beta1-NiZn, (100) facet, spin-unpolarized
functional: r2SCAN
workfunction: 4.0 eV

ICl (space group P21/c)
functional: HSEsol
heat of formation: -0.2 eV atom⁻¹
lab value: formation enthalpy = -8.44 kcal/mol, or -0.183 eV/atom (α, 298 K)

rhombohedral Zr3Os5Al (space group R-3m)
functional: PBE
atomic volume: 17 Å^3/atom

monoclinic CaAlSi (space group C2/m)
functional: r2SCAN
D_calc: 2.44 g/cm³
formation energy with respect to competing phases: 35 meV per atom
E_coh: 3.86 eV atom⁻¹
N(EF): 0.32 per eV per atom

U2Ru2Sn (space group P4/mbm)
functional: PBEsol
total magnetic moment per atom: 0.0 μ_B/atom

orthorhombic PdSi2S5 (space group Amm2)
functional: optB86b-vdW
interchain Eb: 236 meV/Å

monoclinic stannous chloride (space group P21/c)
functional: r²SCAN+rVV10
heat of formation: -1.2 eV atom⁻¹
lab value: SnCl2 (phase not stated): formation enthalpy = -1.123 eV/atom (298 K, marked uncertain)

ZrFe5 (space group P63mc)
functional: r2SCAN
D_calc: 7.52 g/cm³
formation energy with respect to competing phases: 21 meV per atom
E_coh: 4.93 eV atom⁻¹
N(EF): 0.27 per eV per atom

cubic perovskite cesium calcium fluoride (space group Pm-3m)
functional: evGW0
calculated bandgap: 11.8 eV

K2Pd3F12 (space group P-1)
functional: r2SCAN
maximum local magnetic moment: 1.35 μ_B
magnetisation μ0M: 0.00 T
E(lowest non-FM order) − E(FM): -6.3 meV per magnetic atom

tetragonal silver tetrafluoroaurate (space group I4/mcm)
functional: r²SCAN+rVV10
D_calc: 7.36 g/cm³
formation energy with respect to competing phases: -80 meV per atom
E_coh: 3.05 eV atom⁻¹

orthorhombic Mg2(PO4)Cl (space group Pna21)
functional: r2SCAN
calculated Eg^dir: 6.08 eV

trigonal MnNbBr6 (space group P-31m)
functional: r²SCAN+U+rVV10
atomic volume: 30 Å^3/atom

KPdOsCl7 (space group P42/mmc)
functional: r2SCAN
maximum local magnetic moment: 1.11 μ_B
magnetisation μ0M: 0.00 T
E(lowest non-FM order) − E(FM): -54.4 meV per magnetic atom

orthorhombic CaMo2O7 (space group Cmme)
functional: r2SCAN
heat of formation: -2.4 eV atom⁻¹

rhombohedral SrSn2P2 (space group R-3m)
functional: r2SCAN
total magnetic moment per atom: 0.0 μ_B/atom

triclinic Rb2AuInI6 (space group P1)
functional: r²SCAN+rVV10
total magnetic moment per atom: 0.0 μ_B/atom

rhombohedral KNiP3O9 (space group R3)
functional: r²SCAN+U
remark: the magnetic order is undecided
total magnetic moment per atom: 0.1 μ_B/atom

KH3F4 (space group R-3c)
functional: PBE
total magnetic moment per atom: 0.0 μ_B/atom

LuIr2B (space group P6222)
functional: PBE
total magnetic moment per atom: 0.0 μ_B/atom

cubic Cs3LuCl6 (space group Fm-3m)
functional: r²SCAN0
total magnetic moment per atom: 0.0 μ_B/atom

monoclinic CeIrBe (space group C2/m)
functional: r2SCAN
atomic volume: 19 Å^3/atom

orthorhombic potassium aurate (space group Cmcm)
functional: PBE
calculated Eg^dir: 1.87 eV

orthorhombic K3CrS4 (space group Fmm2)
functional: r²SCAN+rVV10
total magnetic moment per atom: 0.1 μ_B/atom

cubic CsMn2F6 (space group Fd-3m)
functional: r²SCAN+U
total magnetic moment per atom: 1.0 μ_B/atom

monoclinic RuC3O3I2 (space group C2/m)
functional: r²SCAN+rVV10
calculated Eg^dir: 2.12 eV

YCuS2 (space group P212121)
functional: HSE06
total magnetic moment per atom: 0.0 μ_B/atom

rhombohedral CsBiFeI7 (space group R3m)
functional: PBE
heat of formation: -0.6 eV atom⁻¹

CdCoS2 (space group P3m1)
functional: r²SCAN, by a search for non-collinear orders
net magnetisation with non-collinear spins allowed: 0.00 μB per formula unit

trigonal cesium silver indium bromide (space group P-3m1)
functional: HSEsol
calculated Eg^dir: 2.91 eV
D_calc: 4.70 g/cm³
formation energy with respect to competing phases: -1 meV per atom
lab value: Cs2AgInBr6 (Fm-3m): optical gap = 2.36 eV (powder, diffuse reflectance)

tetragonal LiRu2ZnP2 (space group P4mm)
functional: r2SCAN
heat of formation: -0.6 eV atom⁻¹

monoclinic Be2(BO3)(HF2) (space group C2)
functional: HSE06
calculated Eg^dir: 8.32 eV
D_calc: 2.00 g/cm³
formation energy with respect to competing phases: 58 meV per atom